Calculated properties

[PBEsol] Fe5Co3 (C2/m, No. 12), under biaxial strain of -2.4% in the (001) plane: lattice constant a = 4.740 Å, lattice constant b = 7.720 Å, lattice constant c = 4.731 Å, density = 8.894 g/cm³, mean distance to the nearest neighbour = 2.367 Å, shortest distance from Fe to its first shell of neighbours = 2.370 Å
[PBE] RhNi2Zn2C2 (Pbam, No. 55): net moment = 0.0 μB per atom
[PBE] HgMn3Te4 (P-3m1, No. 164), FM: volume = 26 Å³ per atom
[HSE06] β-cristobalite SiO2 (Fd-3m, No. 227): calculated smallest direct gap = 7.115 eV [expt.: SiO2 (P42/mnm): optical gap = 8.75 eV (single crystal, 290 K, optical absorption threshold)]
[optB88-vdW] WMoS3Te (P3m1, No. 156), under biaxial strain of +1.6% in the (0001) plane (remark: doubtful: the gap is so narrow that the bands may be crossed or inverted): calculated band gap = 0.1 eV
[SevenNet-l3i5 (machine-learned potential)] In3Li5O4 (P2): volume = 17 Å³ per atom
[PBE+D3(BJ)+SOC] zinc-blende InAs (F-43m, No. 216), uniaxially strained by +2% along [001]: volume = 29 Å³ per atom [expt.: unstrained InAs (F-43m): volume = 27.79 Å³/atom (diffraction)]
[PBE] TaGaP (P-62m, No. 189): density of states within about 0.2 eV of the Fermi level = 0.454 states/eV per atom
[r2SCAN] CdZnSe2 (P3m1, No. 156), at a pressure of 4 GPa: calculated smallest direct gap = 1.380 eV [expt.: CdZnSe2 (alloy, F-43m) at ambient pressure: band gap = 2.1 eV (experimental value quoted from Adachi's 2009 compilation)]
[LDA] In2SeS (P-6m2, No. 187): shear modulus (Hill average) = 16.14 GPa, Young's modulus (Hill average) = 41.38 GPa, elastic constant C11 = 76.62 GPa, elastic constant C12 = 25.85 GPa, elastic constant C13 = 14.83 GPa
[PBEsol] Y2Co2O3S3 (P-4m2, No. 115): volume = 15 Å³ per atom
[PBE] ZnSiN2 (R3m, No. 160): volume = 11 Å³ per atom
[PET-MAD-S 1.6 (machine-learned potential)] GaAl3O6 (R3, No. 146), uniaxially strained by +1% along [0001]: volume = 9 Å³ per atom
[PBE] SnC7 (P-43m, No. 215): hole mass (harmonic mean over directions) = 0.370 m_e, shear modulus (Hill average) = 195.2 GPa, Young's modulus (Hill average) = 470.1 GPa, elastic constant C11 = 502.5 GPa, elastic constant C12 = 145.8 GPa
[PET-OMat-S (machine-learned potential)] ZrTiSi4 (F222, No. 22), uniaxially strained by +2.4% along [100]: volume = 16 Å³ per atom
[PET-OMAD-S+D3(BJ) (machine-learned potential)] Al3P2Sb (P3m1, No. 156): elastic constant C44 = 31.06 GPa, Poisson's ratio (Hill average) = 0.304, Vickers hardness (empirical estimate) = 4.955 GPa, longitudinal speed of sound in a polycrystal = 5.971 km/s, transverse speed of sound in a polycrystal = 3.166 km/s, elastic Debye temperature = 373.9 K
[r2SCAN] La8Fe4O17 (C2, No. 5): net moment = 0.1 μB per atom
[PBE0@PBE] ZnSnO3 (C2/m, No. 12), at a pressure of 6 GPa: calculated smallest direct gap = 3.316 eV [expt.: ZnSnO3 (R-3) at ambient pressure: band gap = 3.7 eV (powder, optical absorption)]
[PBEsol] GaAlN2 (P3m1), +3% biaxial strain in the (0001) plane: calculated band gap = 2.2 eV
[PBEsol] CsRbAgBiCl6 (F-43m, No. 216): energy of formation = -1.4 eV per atom
[SevenNet-l3i5 (machine-learned potential)] FeCoPtNi (Pmmm), +1.5% shear strain between [010] and [100]: energy relative to the unstrained cell = 1.001 meV/atom, shear stress = 1.745 GPa
[WC] TiVO4 (Imm2, No. 44): density of states within about 0.2 eV of the Fermi level = 0.455 states/eV per atom, spin polarisation near the Fermi level = 95.24 %, largest spin moment on one atom = 0.949 μB
[mBJ] MgCdZn2S4 (P3m1, No. 156), under biaxial strain of -0.75% in the (0001) plane: calculated smallest direct gap = 3.166 eV
[PBEsol] ZnCr2O4 (Fd-3m), -2.4% biaxial strain in the (001) plane (remark: not the ground state): calculated band gap = 0.6 eV